TiAg2In (Fm-3m) by PBEsol → formation energy per atom -0.05 eV/atom
CdHg₂ZnTe₄ (Amm2) by r2SCAN → hole effective mass (harmonic mean over directions) 0.080 m₀
MnRuRhGe (F4̄3m) by vdW-DF2 → cell volume per atom 14.9 A^3/atom
WMo2Cr (F-43m), -2.25% biaxial strain in the (001) plane, other dimensions held by BEEF-vdW → min. optical phonon freq. at Γ (imag. as negative) 187.8 cm^-1
CoRu₃Sn₈ (P422) by PBEsol → mean density of states in a window of roughly ±0.4 eV centred on EF 0.669 states/eV per atom
FeCo₂NiN (P4/mmm) by PBEsol → magnetic moment per atom 1.16 μB per atom
Rb₂PtS₂ (Immm) by HSE06 → cell volume per atom 26.6 A^3/atom; vs lab value: volume 26.33 Å³/atom (diffraction)
AuSnBi (F-43m) by PBEsol → calculated E_gap 0.00 eV
Ca₂CdI₆ (P3̄1m) by HSE06+D3 → a-axis length 7.683 Å, c lattice constant 7.158 Å, mass density 4.329 g/cm3, nearest-neighbor distance averaged over all atoms 3.050 Å, average distance d_avg from Ca to the 6 nearest atoms 3.136 Å
Sc₂SnSe (R3̄m), lattice fixed to that of Sc₂GeSe by HSE06 → min. optical phonon freq. at Γ (imag. as negative) 154.3 cm^-1
CdBe5S5Se (P3m1) by PET-OMAD-S (machine-learned potential) → VRH shear modulus G 44.57 GPa, Young's modulus E in the Hill approximation 112.9 GPa, c11 138.4 GPa, c12 48.70 GPa, c13 41.53 GPa, c33 190.0 GPa
MgPb₂Sn₂Se₅ (Imm2) by M06-SX → calculated minimum vertical band gap 0.731 eV
Cu2PS4 (I-42m), +2.4% biaxial strain in the (001) plane, other dimensions held by r²SCAN+D3(BJ)-ATM → mean density of states in a window of roughly ±0.2 eV centred on EF 0.974 states/eV per atom, strain energy per atom 6.145 meV/atom, mean biaxial stress (tension positive) 1.998 GPa
Sr₂IrCd (Cm) by PBEsol → shortest Ir–neighbor distance in the first coordination shell 2.647 Å, distance from Ir to its farthest first-shell neighbor 2.647 Å
Si₂Ge₃C (Imm2) by HSE06 (remark: doubtful) → calculated E_gap 0.26 eV
Ni₃AgAu₂In₆ (R3̄), +4.5% (0001) biaxial strain, out-of-plane dimension fixed by PET-MAD-S 1.6 (machine-learned potential) → min. optical phonon freq. at Γ (imag. as negative) 47.67 cm^-1
RuIr2Cu (P4/mmm) by HSE06 → cell volume per atom 13.3 A^3/atom
Nb4CuAl (I422) by HSE06 → formation energy per atom -0.04 eV/atom
Co₂HfSi₂ (I4/mmm), under +2.4% shear between [100] and [001] by AM05 → calculated E_gap 0.00 eV
In₃AlAs₂Sb₂ (P3m1) by TPSS (remark: doubtful: it includes the strain energy of another functional's geometry) → formation energy per atom -0.13 eV/atom
MgBi₄O₈ (P1̄), (001)-plane biaxial strain: -2% by evGW0@r²SCAN → calculated minimum vertical band gap 2.469 eV
A15 Nb₃Au, (110)-plane biaxial strain: +1% by PET-MAD-S 1.6 (machine-learned potential) → strain energy per atom 1.588 meV/atom, mean biaxial stress (tension positive) 1.488 GPa
Pd4GeSi (P4mm) by r2SCAN → ρλ product along [001] 39.09 10⁻¹⁶ Ω m²
infinite-layer SrCuO2 (P4/mmm) by PET-OMAD-S (machine-learned potential) → min. optical phonon freq. at Γ (imag. as negative) 142.1 cm^-1
La₂ZrScGe₂ (Immm) by r2SCAN → a-axis length 4.346 Å, lattice constant b 4.363 Å, c lattice constant 16.30 Å, mass density 6.008 g/cm3, nearest-neighbor distance averaged over all atoms 3.013 Å, shortest Ge–neighbor distance in the first coordination shell 2.907 Å
Sc2S2Te (Immm) by r2SCAN → formation energy per atom -1.96 eV/atom
rock-salt BaO (Fm3̄m), (001)-plane biaxial strain: -2.4% by r2SCAN → mass density 6.158 g/cm3, nearest-neighbor distance averaged over all atoms 2.706 Å, shortest O–neighbor distance in the first coordination shell 2.706 Å, distance from O to its farthest first-shell neighbor 2.824 Å, strain along the (001) plane normal 1.872 %; vs lab value: unstrained BaO (rock salt, Fm-3m): density 6.001 g/cm³ (296 K, X-ray density)
Mo5Pt (Cmmm), on the lattice of V5Pt by r²SCAN+SOC → mean density of states in a window of roughly ±0.2 eV centred on EF 0.915 states/eV per atom
YLiSe₂ (P3̄m1) by HSE06 → calculated minimum vertical band gap 3.050 eV
PbSc₂SnO₆ (R3) by LDA+SOC → calculated E_gap 2.19 eV
TiRuCN (R-3m) by r²SCAN+SOC → mean density of states in a window of roughly ±0.2 eV centred on EF 0.684 states/eV per atom
Ca4Mn4Sn3Ge (I4mm) by MACE-MPA-0 (machine-learned potential) (remark: not the ground state) → formation energy per atom -0.29 eV/atom